Computed values

HISS predicts that W₄ZrSc (space group F-43m) has a calculated bandgap energy of 0.00 eV.

HSE06 gives BiKSe₂ (space group R3m) (at 3 GPa) a calculated bandgap energy of 1.68 eV. In the lab, BiKSe2 (R-3m) at ambient pressure shows a band gap of 1.09 eV (powder, diffuse reflectance).

r²SCAN+D3(BJ) gives Zr₂Cu₄Se₃S₃ (space group Cm) a calculated bandgap energy of 0.56 eV.

r²SCAN+rVV10 gives ScRuNiGa (space group F-43m) (on the lattice of ScRuNiAl) a calculated bandgap energy of 0.00 eV.

HSE06+D3(BJ) predicts that La₂SeF₂Cl₂ (space group R-3m) (+2.4% uniaxial strain along [1-100], other dimensions held) has a calculated bandgap energy of 3.70 eV.

B1WC predicts that zinc-blende boron phosphide (space group F-43m) has a calculated bandgap energy of 2.06 eV. Experiment gives it a band gap of 2.0 eV (298 K).

HSE06 gives SnC₂N₂Te₂ (space group P-1) a calculated bandgap energy of 2.31 eV.

HSE06 predicts that Ruddlesden-Popper barium orthostannate (space group I4/mmm) (+2% uniaxial strain along [110], other dimensions held) has a calculated bandgap energy of 4.22 eV.